Formula	Space group	Case	Functional	Result	experiment
trigonal Ag2BiGaO4	P-3m1	-	HSE06@PBE	calculated VBM–CBM gap 1.45 eV	-
rhombohedral Ni3Fe	R-3m	under biaxial strain of +3% in the (0001) plane	DFT (PBEsol)	net spin moment 1.11 μ_B/atom	unstrained Ni3Fe (Cu3Au type, Pm-3m): saturation moment per atom 1.2 μB (ordered, approximate)
orthorhombic MnFe7B4	Cmm2	-	vdW-DF-cx	density of states within about 0.4 eV of the Fermi energy 0.926 states/eV per atom; spin polarization around the Fermi energy 3.00 %; max. atomic spin moment ms 1.691 μB	-
W2Mo2S7Se	Pm	-0.8% biaxial strain in the (001) plane	r²SCAN+D3(BJ)	mh* (harmonic average over directions) 0.766 m0; E(ε) − E(0) 2.298 meV per atom; ⟨σ∥⟩ (tension positive) -2.400 GPa	-
monoclinic Cu2CdZnO4	Pm	-	DFT (r2SCAN)	ΔEf -0.91 eV per atom	-
α-Sn	Fd-3m	+0.5% biaxial strain in the (001) plane	DFT (PBE)	calculated VBM–CBM gap 0.00 eV	unstrained Sn (Fd-3m): band gap 0 eV (at an unstated temperature)
rhombohedral W6Mo	R-3	biaxially strained by +4.5% in the (0001) plane, cell otherwise fixed	MACE-MPA-0 (machine-learned potential)	E(ε) − E(0) 129.0 meV per atom; ⟨σ∥⟩ (tension positive) 24.85 GPa	-
tetragonal K2CaSiO4	I-42m	-	SevenNet-0 (machine-learned potential)	ΔEf -2.35 eV per atom	-